SiPdGe [P31m] by PET-OMAD-S (machine-learned potential) -> K0 109 GPa
Ti3Nb3C4 [P3m1] by LDA (remark: doubtful) -> density of electronic states g(E) within roughly 0.2 eV on either side of the Fermi level 0.605 states/eV per atom
MgSnGe2O4 [I4mm], 1 GPa by rev-vdW-DF2 -> unit-cell edge length a 3.717 Å, c-axis length 17.59 Å, mass density 4.814 g/cm³, average nearest-neighbor distance ⟨dNN⟩ 2.052 Å, shortest Mg–X distance (X in the first shell) 1.963 Å, first-shell Mg bond distance (max.) 1.963 Å
La2LuAlO6 [R-3], -2.25% equibiaxial strain in (0001) by PBE -> cell volume per atom 12.6 Å³/atom
B2 FeAl by PBEsol -> unit-cell edge length a 2.844 Å, mass density 5.979 g/cm³, average nearest-neighbor distance ⟨dNN⟩ 2.463 Å [experiment: a = 2.91 Å (B2), density 5.56 g/cm³]
Mo2Se3S, 2D slab by PBEsol -> average nearest-neighbor distance ⟨dNN⟩ 2.452 Å, height difference Δz between the highest and lowest atoms 3.378 Å, unit-cell edge length a 3.234 Å, b 5.598 Å, average of the 6 shortest interatomic distances from the Mo site 2.484 Å
SiSn [P-6m2] by PBE -> cell volume per atom 27.8 Å³/atom
Li2ZnO2 [P21/c] by HSE06 -> calculated lowest direct bandgap 3.888 eV
InGaN2 [Cm], under uniaxial strain of -1.5% in the [100] direction by PET-OMat-S (machine-learned potential) -> strain energy 1.827 meV atom⁻¹, σ (uniaxial, tension positive) -2.886 GPa
GaBNSb [P3m1] by WC -> density of electronic states g(E) within roughly 0.2 eV on either side of the Fermi level 0.139 states/eV per atom
Hg2SeTe [R3m] by optB88-vdW -> frequency of the lowest Γ-point optical mode (negative values denote imaginary frequencies) 13.49 cm⁻¹
Sn2GeSeTe2 [P3m1] by PET-OMat-S (machine-learned potential) -> formation energy from the elements -0.26 eV/atom
CaAgAs [P-62m], -0.8% equibiaxial strain in (0001) by PBE -> unit-cell edge length a 7.198 Å, c-axis length 4.332 Å, mass density 5.712 g/cm³, average nearest-neighbor distance ⟨dNN⟩ 2.833 Å, shortest Ag–X distance (X in the first shell) 2.749 Å, first-shell Ag bond distance (max.) 3.382 Å [experiment: unstrained CaAgAs (P-62m): a = 7.208, c = 4.27 Å (powder XRD)]
Cd2MgSe3 [I-4m2] by PBE -> calculated energy band gap 1.09 eV
Co2Cu [I4/mmm] by PBE -> unit-cell edge length a 2.547 Å, c-axis length 10.44 Å, mass density 8.896 g/cm³, average nearest-neighbor distance ⟨dNN⟩ 2.448 Å
MgHf2O5 [Cmcm], under uniaxial strain of +2.25% in the [001] direction by PBEsol -> first-shell Mg bond distance (max.) 2.305 Å, mean ε_trans -0.451 %
InSb3Te6, 2D slab, at the lattice parameters of BiSb3Te6 by PBEsol (remark: doubtful) -> CBM depth below vacuum 4.91 eV
GaAs, +1.5% equibiaxial strain in (001) by Tersoff (force field) (remark: without LO-TO splitting) -> highest phonon wavenumber at q = 0 (without LO–TO splitting) 342 cm⁻¹ [experiment: unstrained GaAs (F-43m): highest zone-centre phonon 269 cm⁻¹ (far-infrared ellipsometry)]
TlIn3As4 [P3m1] by SevenNet-0 (machine-learned potential) (remark: without LO-TO splitting) -> highest phonon wavenumber at q = 0 (without LO–TO splitting) 197 cm⁻¹
Sr6CN2Se [P4/mmm], at the lattice parameters of Sr6CN2Te by r2SCAN -> calculated lowest direct bandgap 0.232 eV
PbGe7 [P3m1] by PET-OMAD-S (machine-learned potential) -> K0 55 GPa
BaSrZrNbO6 [F-43m] by r2SCAN -> mass density 5.981 g/cm³, average nearest-neighbor distance ⟨dNN⟩ 2.209 Å, unit-cell edge length a 8.247 Å, average of the 6 shortest interatomic distances from the Zr site 2.101 Å
MnCoSn4 [I422] by PBE (remark: not the ground state) -> density of electronic states g(E) within roughly 0.2 eV on either side of the Fermi level 0.715 states/eV per atom, spin polarization near EF -28.39 %, largest atomic spin magnetic moment 2.682 Bohr magnetons
TiInN2 [P4/mmm], at the lattice parameters of HfTiN2 by r2SCAN -> Fermi-level density of states 0.383 states/eV per atom, average electron speed at the Fermi level 4.623 10⁵ m/s, VRH shear modulus G 137.4 GPa, VRH Young's modulus 354.4 GPa, elastic stiffness c11 461.7 GPa, elastic stiffness c12 165.3 GPa